DFT results

PBEsol run on ZrHfO4 (Pmc21) finished: calculated band gap = 4.3 eV
PBEsol run on 3R-silver indium oxide, (0001)-plane biaxial strain: -1% finished: calculated smallest direct gap = 1.014 eV [experiment: unstrained AgInO2 (3-layer polytype, R-3m): smallest direct gap = 3.0 eV (powder, diffuse reflectance)]
GFN1-xTB (tight binding) run on CuPt-ordered GaAlAs2, uniaxial ε_[0001] = -4.5%, ε⊥ = 0 (remark: without LO-TO splitting) finished: highest zone-center phonon frequency = 355 cm⁻¹
r2SCAN run on LiBSiO4 (I-4) finished: mean electron effective mass = 0.56 electron masses
MACE-MPA-0+D3(BJ) (machine-learned potential) run on antiperovskite Ca3SnO (Pm-3m), +1.5% biaxial strain in the (001) plane finished: lowest optical phonon at the zone centre (negative if imaginary) = 113.2 cm⁻¹
PET-MAD-S 1.6+D3(BJ) (machine-learned potential) run on Y4As2S3 (P-6m2) finished: formation energy = -2.0 eV per atom
r2SCAN+rVV10 run on Pb2SnZr3O9 (P-3m1) finished: formation energy = -2.7 eV per atom
PBE run on Sc3AlGaN5 (Imm2), +2.25% biaxial strain in the (010) plane finished: lowest optical phonon at the zone centre (negative if imaginary) = 90.24 cm⁻¹